Calculated properties

Ir1 Mg3 Pt2 Y3 (P-62m), (10-10) surface plane, slab thickness = 6.3 Å / MACE-MPA-0 (machine-learned potential) / surface energy σ: 1.07 J/m^2
In2 Rh1 (Fm-3m) / LDA / minimum optical phonon frequency ω_min at the Γ point (imaginary modes negative): 148.4 cm⁻¹
Te4 Tl4 Zr1 (C2/m), (110) surface plane, slab thickness = 12.1 Å / HISS+SOC / calculated direct band gap: 1.413 eV
Ag1 O8 P3 (C2/m), (110) surface plane, slab thickness = 12.3 Å / HSE06 / surface energy σ: 1.32 J/m^2
Ga3 In1 S1 Se2 Te1 (Pm) / r2SCAN / conduction-band effective mass: 0.19 m₀
Cr2 Mn1 V1 (I4/mmm), substitutional Co impurity at the Mn site (Co_Mn), 1/8 substitution / r2SCAN+rVV10 (remark: doubtful: the cells may be in different spin or electronic states, so their differences needn't come from the stated change) / substitution energy E_sub: -5.20 eV
Bi2 O2 Se1 (I4/mmm), substitutional Ru impurity at the Bi site (Ru_Bi), 10% Ru-doped / WC / net spin magnetic moment per cell: 1 μ_B / maximum local spin moment: 0.732 μ_B
anticotunnite Li2S, (010) surface plane, slab thickness = 5.6 Å / PBEsol / surface energy σ: 0.64 J/m^2
Co1 Fe2 Ni4 (R3m) / PBEsol / net magnetization: 1.27 Bohr magnetons per atom
Al1 Nb1 O4 (I4_1md) / SevenNet-0 (machine-learned potential) / compression modulus: 207 GPa
Co1 Hf1 Si1 (P4/nmm), (100) surface plane, slab thickness = 11.1 Å / r2SCAN / mean distance to the closest neighbouring atom: 2.406 Å / film thickness measured between the outermost atomic centers: 9.514 Å / minimum distance between any two atoms: 2.243 Å
Cr1 W1 (Imma), (001) surface plane, slab thickness = 17.0 Å / OFR2 / N(E) within ~0.2 eV of E_F: 0.703 states/eV per atom
Ag1 Cr1 Ti2 (P4/mmm), (110) surface plane, slab thickness = 8.5 Å / LDA / N(E) within ~0.2 eV of E_F: 1.055 states/eV per atom
Al1 Ni3 U2 (P6_3/mmc) / PBEsol / calculated bandgap: 0.00 eV
Mg2RuGa3 (R-3m), neutral Ga-on-Ru antisite, 24-atom cell, from the pure elements / optB88-vdW / defect formation energy: 1.97 eV
Co3 Cu7 Pt2 (P2/m) / r2SCAN+rVV10 / N(E) within ~0.4 eV of E_F: 0.454 states/eV per atom / spin polarization near E_F: -34.81 % / maximum local spin moment: 2.046 μ_B
As3 Au5 Ba2 (C222), substitutional Zn impurity at the Au site (Zn_Au) (site 4 of 4), 1/15 substitution / PBEsol / substitution energy E_sub: -0.02 eV
Li1 Mn1 O5 P1 (P-1) / PBEsol / maximum local spin moment: 2.230 μ_B
Nb5Ga3, (101) film, about 11 Å thick, with Hf for the outermost Nb / PBEsol / calculated bandgap: 0.00 eV
K2 P1 Rb1 (Fm-3m), (110) surface plane, slab thickness = 11.2 Å / r2SCAN / E_vac − E_CBM: 1.85 eV
VPt3S2Se6, P substituting for S (next to 3 Pt) in a sheet, 1 in 6 / r2SCAN / substitution energy E_sub: 0.96 eV
L12-ordered Au3Cu, substitutional Pd impurity at the Cu site (Pd_Cu), 25% Pd-doped / HSE06 / N(E) within ~0.4 eV of E_F: 0.246 states/eV per atom
Hf2VN3 (P-3m1), neutral N vacancy (next to 6 Hf), 24-atom cell / r2SCAN (remark: doubtful) / average outward displacement of the defect's nearest neighbors: -0.013 Å / maximum host-atom displacement Δr_max: 0.040 Å
Au1 Br4 Tl1 (C2/m), two-dimensional (2D) nanosheet, 2-layer slab / rVV10 / cleavage energy: 0.30 J/m^2
Al1 Cr2 In1 Se6 (Cm) / vdW-DF-cx / net magnetization: 0.60 Bohr magnetons per atom
Sc4Zn (I4/mmm), Cd substituting for Zn, 1 in 5 / HSE06 / substitution energy E_sub: 0.32 eV
Fe1 H1 Zr1 (Pmma) / r2SCAN / net magnetization: 0.36 Bohr magnetons per atom
Cr1 F6 In1 Sc1 (C2), (100) surface plane, slab thickness = 11.6 Å / HSE06 / maximum local spin moment: 3.281 μ_B
Cd7 S2 Se6 Zn1 (Pm), substitutional Te impurity at the S site (Te_S) (next to 3 Cd and 1 Zn), 1/4 substitution / HSE06 / calculated width of the largest electronic gap close to E_F: 1.465 eV / calculated HOMO-LUMO gap: 1.465 eV
Si2 V3 (P4/mbm), (100) surface plane, slab thickness = 6.3 Å / PBEsol / work function: 4.59 eV
rock-salt SnTe (Fm-3m) / M06-SX / calculated bandgap: 0.30 eV; vs experimental value: band gap = 0.18 eV (rock salt)
Cd1 Se3 Te1 Zn3 (R3m) / r2SCAN / cell length a: 8.351 Å / unit-cell edge length c: 10.18 Å